DFT results

Crystal  Space group  System  experimental value  Method  Remark  Result
strontianite (SrCO₃)  Pnma  -  volume = 12.76 Å³/atom (diffraction)  DFT (PBE)  -  V/N 13.5 Å³/atom
CoPtAuCu  Pmm2  -  -  EAM (force field)  -  V/N 13.4 Å³/atom
Ti₂CSi  Pmn2₁  -  -  r2SCAN+rVV10  -  electronic DOS in a window of about ±0.2 eV centered on the Fermi energy 0.365 states/eV per atom
ScInAl₂O₆  R3  -  -  MACE-MPA-0 (machine-learned potential)  -  single-crystal elastic constant C44 92.41 GPa; Hill-averaged Poisson ratio 0.261; polycrystalline P-wave velocity 7.734 km/s; transverse wave speed cT in a polycrystalline solid 4.401 km/s; elastic-constant Debye temperature TD 669.4 K
InGaN2  R3m  (11-20) surface, 8.5 Å film  -  r2SCAN meta-GGA  doubtful: it includes the strain energy of another functional's geometry  γ_surf 1.47 J m⁻²
shcherbinaite (V₂O₅)  -  neutral Va_V, periodic cell with 28 atoms  -  DFT (PBE)  -  total spin moment ms of the cell 1.001 Bohr magnetons; largest on-site spin moment 0.467 Bohr magnetons
In2BAs3  P3m1  (11-20) surface, 8.1 Å film  -  PBE+D3(BJ)  -  theoretical electronic band gap 0.62 eV
Cs₂LiGaCl₆  R3̄m  -  -  MACE-MPA-0 (machine-learned potential)  -  formation enthalpy -1.75 eV per atom
(110) half-Heusler ScPdSb surface  -  11.1 Å slab  -  WC  -  vacuum work function 3.68 eV
ScZnAlO₄  R3m  -  -  DFT (PBE)  -  directionally averaged hole effective mass (harmonic mean) 1.720 m_0
K₃Mg₂CdF₉  P3̄m1  -  -  DFT-LDA  doubtful: it includes the strain energy of another functional's geometry  formation enthalpy -3.23 eV per atom
(100) RuIrNiSi₆ surface  Imm2  3.9 Å slab  -  MACE-MPA-0 (machine-learned potential)  -  γ_surf 1.29 J m⁻²
Ti2Ag  I4/mmm  (110) surface, 4.0 Å film  -  LDA (VWN)  -  electronic DOS in a window of about ±0.2 eV centered on the Fermi energy 1.477 states/eV per atom
WMo₂Se₆  Cm  two-dimensional (2D) nanosheet, 2-layer-thick film  -  DFT-LDA  doubtful  ionization potential (IP) 5.30 eV
TiNb3Al2C2  P3m1  -  -  DFT (PBE)  -  a-axis length 3.096 Å; c-axis lattice parameter 13.93 Å
rhombohedral InSe  -  neutral Vac_Se (site 2 of 2), periodic cell with 28 atoms  undoped InSe (layered bulk crystal, polytype not specified, R3m): band gap = 1.35 eV (optical transmission)  HSE06@PBE  -  theoretical width of the largest electronic gap close to EF 1.135 eV; theoretical ε(lowest unoccupied) − ε(highest occupied) 1.135 eV
(112̄0) YSc₂AlN₄ surface  R3m  6.3 Å slab  -  PET-MAD-S 1.6 (machine-learned potential)  -  γ_surf 2.21 J m⁻²
MgZn₂S₂Se  P3m1  neutral Vac_Mg, periodic cell with 24 atoms  -  PBE+D4  -  total spin moment ms of the cell 0.000 Bohr magnetons; largest on-site spin moment 0.000 Bohr magnetons
zinc blende ZnSe  -  Ga_Zn, site fraction 1/16  undoped ZnSe (zincblende, F-43m): band gap = 2.82 eV (direct)  DFT-LDA  -  theoretical width of the largest electronic gap close to EF 0.851 eV; theoretical ε(lowest unoccupied) − ε(highest occupied) 0.000 eV
AlH3  R-3c  (11-20) surface, 9.0 Å film  -  DFT (PBE)  -  film thickness measured between the outermost atomic centers 9.091 Å; shortest interatomic contact 1.591 Å
Ti2GeSi3  P2  Ga substituting for Ge (site 1 of 2), 1 in 6  -  DFT (PBEsol)  -  energy of substitution 0.30 eV
Bi₂SbGaTe₆  Cm  two-dimensional (2D) nanosheet, 1 monolayer  -  rev-vdW-DF2  doubtful  conduction band minimum below the vacuum level 5.07 eV
(010) Ag₂CuAl surface  Cm  4.4 Å slab  -  r2SCAN meta-GGA  -  electronic DOS in a window of about ±0.2 eV centered on the Fermi energy 0.518 states/eV per atom
Sc₂O₃  P3̄m1  -  Sc2O3 (Ia-3): optical gap = 5.65 eV (polycrystal, Tauc analysis of the UV absorption edge)  DFT (PBEsol)  -  theoretical minimum direct band gap 3.916 eV
ordered Cd₀.₅Zn₀.₅Te  P3m1  In_Cd (site 1 of 3), site fraction 1/9  -  DFT (PBE)  -  a-axis length 4.541 Å; c-axis lattice parameter 22.29 Å; mean distance between the dopant and its 4 nearest neighbours 2.909 Å; relative change in mean atomic volume 1.120 %
ordered In₀.₄Ga₀.₂Al₀.₄Sb  Cm  Cd_In, site fraction 1/6  -  r2SCAN meta-GGA  doubtful  energy of substitution 0.59 eV
Hg₂ZnTe₃  Imm2  -  -  r2SCAN meta-GGA  -  a-axis length 4.529 Å; unit cell dimension b 13.59 Å; c-axis lattice parameter 6.436 Å; ρ 7.119 g cm⁻³; mean nearest-neighbour distance 2.715 Å; shortest interatomic contact 2.644 Å
(010) Ca₂PbO₄ surface  Pbam  19.8 Å slab  -  DFT (PBE)  -  ionization potential (IP) 5.12 eV
δ-WN  P-6m2  (11-20) surface, 7.1 Å film  -  DFT (PBE)  -  electronic DOS in a window of about ±0.2 eV centered on the Fermi energy 0.612 states/eV per atom
Pb2SeTe  Pmc21  -  -  DFT (PBEsol)  -  a-axis length 4.433 Å; unit cell dimension b 4.437 Å; c-axis lattice parameter 12.69 Å; ρ 8.263 g cm⁻³; mean nearest-neighbour distance 3.024 Å; shortest interatomic contact 2.947 Å
LuYIr₆BC₃  P6̄m2  -  -  DFT (PBE)  -  formation enthalpy -0.08 eV per atom
LiF  Fm-3m  (001) surface, 10.0 Å film  LiF (Fm-3m): surface energy = 0.34 J/m² (single crystal, solid-vapour)  DFT (PBE)  doubtful: it includes the strain energy of another functional's geometry  γ_surf 0.25 J m⁻²